Computed values

Ni2TaAl [Fm-3m] by optB88-vdW → mean atomic volume 13 A^3/atom
T′-CuNd2O4, based on the r²SCAN + U crystal structure by CAM-B3LYP (remark: 4f levels left out) → calculated E_g (direct) 5.83 eV
cubic N4Zr3 by r²SCANh → calculated E_g (direct) 1.59 eV; vs experimental value: band gap = 1.6 eV (cubic Th3P4 type, direct; spectroscopy combined with theory, soft X-ray spectroscopy)
chalcopyrite CuGaS2 by PBE+D3 (remark: the highest polar mode's) → ν_TO(Γ) 359 1/cm
rock-salt RbCl [Fm-3m] by MS2 → ν_TO(Γ) 112 1/cm; vs experimental value: zone-centre TO phonon = 118 cm⁻¹ (single crystal, far-infrared absorption)
fcc Ir [Fm-3m] by optB88-vdW → mean atomic volume 15 A^3/atom; vs experimental value: volume = 14.15 Å³/atom (diffraction)
chalcopyrite CuInSe2 [I-42d, tetragonal] by SCAN → mean atomic volume 24 A^3/atom; vs experimental value: volume = 24.30 Å³/atom (293 K, diffraction)
zinc-blende AlAs [F-43m] by DFT (r2SCAN) → static ε_r 10; vs experimental value: static permittivity = 10.06 (300 K)
PbSiO3 [P2/c] by DFT-PBE → mean atomic volume 16 A^3/atom; vs experimental value: volume = 14.93 Å³/atom (diffraction)
KPb2Cl5 [P21/c] by SCAN (remark: it relaxed far from the starting structure) → rigidity modulus μ of the isotropic aggregate 12.5 GPa, isotropic modulus of elasticity E 32.0 GPa, polycrystalline Poisson's ratio ν 0.285, C11 48.8 GPa, C12 19.9 GPa, C13 21.0 GPa; vs experimental value: shear modulus = 11.1 GPa (G55, approximate), Young's modulus = 24.9 GPa (E2, approximate)
Au [Fm-3m, cubic] by RPBE → compression modulus 121 GPa; vs experimental value: bulk modulus = 167 GPa
L10 MnPt by DFT (r2SCAN) → mean atomic volume 15 A^3/atom; vs experimental value: volume = 13.79 Å³/atom (diffraction)
rock-salt SeSr by HSE06+D3 → ΔE_f -2.4 eV atom⁻¹; vs experimental value: formation enthalpy = -385.8 kJ/mol (298 K)
beta-Ag2Te by r²SCAN+D4 → ΔE_f -0.1 eV atom⁻¹; vs experimental value: formation enthalpy = -0.124 eV/atom (monoclinic, 298 K)
RuO2 [P42/mnm] by revTPSS (remark: without LO-TO splitting) → ω_max(Γ) 704 1/cm; vs experimental value: highest zone-centre phonon = 716 cm⁻¹ (rutile, single crystal, B2g, highest of Raman-active modes only, Raman scattering)
orthorhombic N2SiZn [Pna2_1, orthorhombic] by PBE0 → calculated energy gap 5.6 eV
rock-salt CaO [Fm-3m, cubic] by B3LYP → calculated energy gap 5.7 eV; vs experimental value: band gap = 7.0 eV
wolframite-type InNbO4 by MS2 → rigidity modulus μ of the isotropic aggregate 64.4 GPa, isotropic modulus of elasticity E 172 GPa, polycrystalline Poisson's ratio ν 0.337, C11 261 GPa, C12 147 GPa, C13 149 GPa
Th3P4-type La3Te4 by rev-vdW-DF2 → mean atomic volume 32 A^3/atom; vs experimental value: volume = 31.88 Å³/atom (diffraction)
B2 RhSc by DFT (LDA) → mean atomic volume 16 A^3/atom; vs experimental value: volume = 16.45 Å³/atom (diffraction)
Sr2YbNbO6 [P21/c] by PBE0 → ΔE_f -3.2 eV atom⁻¹
B1 NY by PBE+D3 → ΔE_f -1.8 eV atom⁻¹; vs experimental value: formation enthalpy = -1.56 eV/atom (298 K)
BaIn2La2Se7 [Pbam, orthorhombic] by r²SCAN+D4 → a-axis lattice constant 12.166 Å, cell parameter along the b axis 12.995 Å, unit-cell parameter c 4.211 Å
Cl2Hg [Pnma, orthorhombic], at the r2SCAN+rVV10 geometry by r²SCANh → calculated E_g (direct) 3.96 eV; vs experimental value: band gap = 4.4 eV